With DD-RSH-CAM, we obtain for ordered ZnS₀.₅Se₀.₅ [P-4m2, no. 115] (ε_biax = +0.8% in the (001) plane) a theoretical energy band gap of 3.4 eV.
Calculations on RuRh2 [P-3m1] with HSE06 yield a theoretical energy band gap of 0.0 eV.
Calculations on ZnAl₂GeN₄ [Pm, no. 6] with LC-ωPBE yield a theoretical energy band gap of 8.4 eV.
Calculations on CaZrBi2 [R-3m] (+1.2% uniaxial strain along [1-100]) with r2SCAN yield a theoretical energy band gap of 0.0 eV.
With PBEsol, we obtain for ordered Ba₂Zn₀.₇₅Cd₀.₂₅ [C2/m, no. 12] a theoretical energy band gap of 0.0 eV.
As measured, unstrained BaSi2 (Pnma) has a band gap of 1.3 eV. With PBEsol+D3, we obtain for trigonal BaSi₂ (ε_biax = +1.5% in the (0001) plane) a theoretical energy band gap of 0.0 eV.
Calculations on InAlPAs [Pmm2] (+3% biaxial strain in the (001) plane) with rVV10 yield a theoretical energy band gap of 0.6 eV.
With HSE06, we obtain for GeNb₃C₃Sn [Pmm2, no. 25] ((001) biaxial strain, ε∥ = +1.5%, ε⊥ = 0) a theoretical energy band gap of 0.0 eV.
With r²SCAN+rVV10, we obtain for WTe₃Se₈ [R-3m, no. 166] a theoretical energy band gap of 0.0 eV.
Calculations on Sr2Ag2AsPO8 [Amm2] with AM05 yield a theoretical energy band gap of 1.6 eV.
Calculations on Ba₂TlVO₆ [Fm-3m, no. 225] with SCAN+rVV10 yield a theoretical energy band gap of 1.7 eV.
With HSE06, we obtain for YCN₂F [Cmcm, no. 63] a theoretical energy band gap of 4.1 eV.
Calculations on MgAcSnBr [R-3m, no. 166] with HSE06+D3(BJ) yield a theoretical energy band gap of 1.0 eV.
When In3AlP4 (alloy, P63mc) is measured, the band gap is 2.05 eV (nanostructure, 300 K, cathodoluminescence). Calculations on In3AlP4 [I-42m] (-2.4% biaxial strain in the (100) plane) with HSE06 yield a theoretical energy band gap of 2.0 eV.
Calculations on LiFeO₂ [P2/c, no. 13] with r²SCANh yield a theoretical energy band gap of 2.8 eV.
Calculations on PbSi₃Ge₄ [R3m, no. 160] (ε_biax = -0.75% in the (0001) plane) with r2SCAN yield a theoretical energy band gap of 0.0 eV.